Formula, Space group, Case, Method, Remark, Result, measured
TaNb₂Mo, "Immm, no. 71", -, DFT-PBEsol, -, lowest ω_opt(Γ) (< 0 if imaginary) 151.7 cm⁻¹; e-ph coupling constant 0.689; electron mean free path at 300 K 6.335 nm, -
YNiB₂, "Amm2, no. 38", -, LAK, doubtful: it includes the strain energy of another functional's geometry, formation enthalpy -0.29 eV/atom, -
ZrNbAl, "P6₃/mmc, no. 194", -, DFT (r2SCAN), -, crystallographic density D_x 6.228 g/cm^3; mean NN distance 2.788 angstrom; cell length a 4.812 angstrom; cell length c 5.614 angstrom; mean bond length between the Zr site and its 11 nearest neighbours 2.966 angstrom, -
Li₂Ga, "Cmcm, no. 63", -, OFR2, -, formation enthalpy -0.31 eV/atom, "formation enthalpy -73.8 kJ/mol, or -0.255 eV per atom (by direct reaction calorimetry)"
CdHg₃ZnSe₅, "R3m, no. 160", -, optB88-vdW, -, formation enthalpy -0.42 eV/atom, -
BeAg₂GeTe₃Se, "P1, no. 1", -, DFT (r2SCAN), without LO-TO splitting, highest phonon wavenumber at q = 0 (without LO–TO splitting) 458 cm⁻¹, -
RbIrS₂, "P-3m1, no. 164", -, DFT (r2SCAN), -, computed minimum direct band gap 1.698 eV, -
Zr₂HfNbSe₈, "C2/m, no. 12", "(100) biaxial strain, ε = +2%", rVV10, -, volume per atom 25.7 A^3/atom, -